DFT results

PET-OMat-S+D3(BJ) (machine-learned potential) gives ordered AlAs₀.₅Sb₀.₅ in R3m, rhombohedral (biaxial ε∥ = +1.6%, (0001) plane) (remark: without LO-TO splitting) a highest-frequency Γ mode without LO–TO splitting of 358 cm⁻¹. PET-OMAD-S (machine-learned potential) predicts that Zr₃CN in R3c, rhombohedral (remark: without LO-TO splitting) has a highest-frequency Γ mode without LO–TO splitting of 575 cm⁻¹. PBE predicts that CeRu₂Si₂ in I4/mmm, tetragonal (remark: without LO-TO splitting) has a highest-frequency Γ mode without LO–TO splitting of 385 cm⁻¹. PET-MAD-S 1.6 (machine-learned potential) gives Ga2AlP2As in P3m1 (remark: without LO-TO splitting) a highest-frequency Γ mode without LO–TO splitting of 419 cm⁻¹. SevenNet-0 (machine-learned potential) predicts that WO3 in P4/nmm (-1% biaxial strain in the (001) plane) (remark: without LO-TO splitting) has a highest-frequency Γ mode without LO–TO splitting of 1010 cm⁻¹. PET-OMat-S (machine-learned potential) gives Fe₂PtCo in I4/mmm, tetragonal (remark: without LO-TO splitting) a highest-frequency Γ mode without LO–TO splitting of 262 cm⁻¹. PET-MAD-S 1.6 (machine-learned potential) predicts that Ge₅C₃ in P4̄3m, cubic (remark: without LO-TO splitting) has a highest-frequency Γ mode without LO–TO splitting of 610 cm⁻¹. Measurements on TiO2 (rutile, P42/mnm) find a highest zone-centre phonon of 826 cm⁻¹ (B2g, highest Raman-active mode). PBEsol gives TiO₂ in P6₂22, hexagonal (remark: without LO-TO splitting) a highest-frequency Γ mode without LO–TO splitting of 975 cm⁻¹. MACE-MPA-0 (machine-learned potential) predicts that MnCoCuPb in F4̄3m, cubic (remark: without LO-TO splitting) has a highest-frequency Γ mode without LO–TO splitting of 167 cm⁻¹. PBE predicts that ordered Cd₀.₅Zn₀.₅Se in P3m1, trigonal (remark: without LO-TO splitting) has a highest-frequency Γ mode without LO–TO splitting of 198 cm⁻¹. PBE+D3(BJ) gives ordered In₀.₅Ga₀.₅Se₀.₅Te₀.₅ in R3m, rhombohedral (biaxial ε∥ = +0.5%, (0001) plane) (remark: without LO-TO splitting) a highest-frequency Γ mode without LO–TO splitting of 244 cm⁻¹. r²SCAN predicts that AlBN₂ in R3m, rhombohedral (biaxial ε∥ = -1%, (0001) plane) (remark: without LO-TO splitting) has a highest-frequency Γ mode without LO–TO splitting of 1028 cm⁻¹. PBE predicts that ordered Sc₀.₅In₀.₅N in R3̄m, rhombohedral (remark: without LO-TO splitting) has a highest-frequency Γ mode without LO–TO splitting of 563 cm⁻¹. LDA gives ordered Hg₀.₅Zn₀.₅S₀.₅Se₀.₅ in R3m, rhombohedral (biaxial ε∥ = +2%, (0001) plane) (remark: without LO-TO splitting) a highest-frequency Γ mode without LO–TO splitting of 274 cm⁻¹. MACE-MPA-0 (machine-learned potential) predicts that Ru₃PtVSi₅ in P4mm, tetragonal (remark: without LO-TO splitting) has a highest-frequency Γ mode without LO–TO splitting of 397 cm⁻¹. When unstrained Cu3PS4 (Pmn21) is measured, the highest zone-centre phonon is 539 cm⁻¹ (298 K, A' mode, IR and Raman). PBEsol predicts that enargite-type Cu₃PS₄ (applied [100]–[001] shear of +4.5%) (remark: without LO-TO splitting) has a highest-frequency Γ mode without LO–TO splitting of 490 cm⁻¹. PBE gives AlLuO₃ in P3m1, trigonal (remark: without LO-TO splitting) a highest-frequency Γ mode without LO–TO splitting of 767 cm⁻¹. PBEsol predicts that calcite-type AlBO₃ (remark: without LO-TO splitting) has a highest-frequency Γ mode without LO–TO splitting of 1246 cm⁻¹. PET-OMAD-S (machine-learned potential) predicts that ZnAl in R-3m (remark: without LO-TO splitting) has a highest-frequency Γ mode without LO–TO splitting of 282 cm⁻¹. PET-OMat-S (machine-learned potential) gives YHfCo₁₁ in Imm2, orthorhombic (remark: without LO-TO splitting) a highest-frequency Γ mode without LO–TO splitting of 323 cm⁻¹. PBEsol gives CdZnS2 in P3m1 (remark: without LO-TO splitting) a highest-frequency Γ mode without LO–TO splitting of 326 cm⁻¹. Measurements on unstrained IrO2 (rutile, P42/mnm) find a highest zone-centre phonon of 752 cm⁻¹ (A1g, highest of Raman-active modes only, Raman scattering). PBEsol gives IrO2 in P42/mnm (-1% uniaxial strain along [001]) (remark: without LO-TO splitting) a highest-frequency Γ mode without LO–TO splitting of 752 cm⁻¹. As measured, unstrained ZrO2 (tetragonal, P42/nmc) has a highest zone-centre phonon of 648 cm⁻¹ (powder, Raman spectroscopy). PBE gives tetragonal ZrO₂ (-3.6% biaxial (001) strain at constant perpendicular cell length) (remark: without LO-TO splitting) a highest-frequency Γ mode without LO–TO splitting of 698 cm⁻¹. r²SCAN gives PbSi₂N₄ in I4̄2d, tetragonal (remark: without LO-TO splitting) a highest-frequency Γ mode without LO–TO splitting of 927 cm⁻¹.